PbSrHf2O6 in Pmm2 by DFT-PBEsol (remark: doubtful) → direction-averaged hole mass mh (harmonic mean) 1.727 m_e
InSc2AlN4 in P-4m2, -0.75% biaxial strain in the (001) plane by DFT-PBEsol (remark: without LO-TO splitting) → highest optical phonon frequency at Γ 679 1/cm
InSc2N3 in I4/mmm, in the unit cell of YSc2N3 by DFT-PBE → computed minimum direct band gap 0.628 eV
VNiSi in F-43m, under +3.38% shear between [001] and [110] by WC → computed E_gap 0.00 eV
cubic SrTiO3 in Pm-3m, +2% uniaxial strain along [001] by DFT-PBE (remark: doubtful) → direction-averaged hole mass mh (harmonic mean) 1.221 m_e
Ta6CN2 in P312, (10-10)-plane biaxial strain: -1.6% by DFT (r2SCAN) → unit-cell parameter c 4.843 Å, crystal density 15.74 g cm⁻³, mean nearest-neighbour (NN) spacing 2.132 Å, minimum distance from C to its nearest neighbors 2.137 Å, longest C–X distance (X = first-shell neighbor) 2.168 Å, strain perpendicular to the (10-10) plane 1.218 %
Ag3Sb in Pmm2 by DFT-PBE → a 3.290 Å, unit cell dimension b 4.786 Å, unit-cell parameter c 5.113 Å, crystal density 9.186 g cm⁻³, mean nearest-neighbour (NN) spacing 2.965 Å [measured: a = 2.979, b = 4.813, c = 5.215 Å (diffraction, on the paper's own axes), density = 9.74 g/cm³ (dyscrasite)]
NbReS4 in P-6m2, P = 2 GPa by DFT-PBE → DOS near EF (about ±0.2 eV) 0.722 states/eV per atom
vacancy-ordered double perovskite rubidium hexachlorozirconate in Fm-3m by hybrid DFT (HSE06) → computed minimum direct band gap 4.964 eV
Ta2WCrN2 in P4mm by DFT-PBE → volume 11.9 Å3/atom
HfSiC2 in Cm, -3% biaxial strain in (001), no Poisson relaxation by DFT (LDA) → mean nearest-neighbour (NN) spacing 1.933 Å, minimum distance from Hf to its nearest neighbors 2.050 Å, longest Hf–X distance (X = first-shell neighbor) 2.360 Å
TaN in P-62m, -1.5% biaxial strain in the (0001) plane by rVV10 → DOS near EF (about ±0.2 eV) 0.089 states/eV per atom
Ba2NiZn2F10 in C2/m by PBE+U → net magnetic moment μ 0.00 Bohr magnetons per atom
Y2AlBN4 in Cm, at 5 GPa by DFT-PBE → volume 12.7 Å3/atom
SnGeSi2O8 in P3, +2.4% biaxial strain in the (0001) plane by PBE+D3 → direction-averaged hole mass mh (harmonic mean) 2.380 m_e, strain energy 3.881 meV atom⁻¹, mean biaxial stress (tension positive) 1.401 GPa
delafossite CuInO2 in R-3m, -2% biaxial strain in the (0001) plane by DFT-PBE → a 3.281 Å, unit-cell parameter c 17.69 Å, crystal density 6.355 g cm⁻³, mean nearest-neighbour (NN) spacing 1.937 Å, minimum distance from In to its nearest neighbors 2.188 Å, longest In–X distance (X = first-shell neighbor) 2.188 Å [measured: unstrained CuInO2 (delafossite, R-3m): a = 3.292, c = 17.388 Å]